Computed values

compound; space group; case; method; remark; result; observed
perovskite SnBaO₃; -; uniaxial strain ∥ [111]: +1%; CHGNet 0.3.0 (machine-learned potential); -; lowest q = 0 optical phonon frequency ν_opt (minus sign if imaginary) 62.33 cm^-1; -
Ga₂NP; #156; in the unit cell of Al₂NP; PET-OMAD-S (machine-learned potential); without LO-TO splitting; highest phonon wavenumber at q = 0 (without LO–TO splitting) 572 cm^-1; -
Ta₃CN₂; #25; uniaxial strain ∥ [100]: -0.8%; PBEsol; -; "DOS within ~0.4 eV of EF 0.235 states/eV per atom; energy difference ΔE with respect to the unstrained lattice 1.423 meV per atom; uniaxial stress σ (positive in tension) -5.029 GPa"; -
rock-salt LaN; -; -; PBEsol; -; volume 18 Å³ per atom; volume 18.62 Å³/atom (diffraction)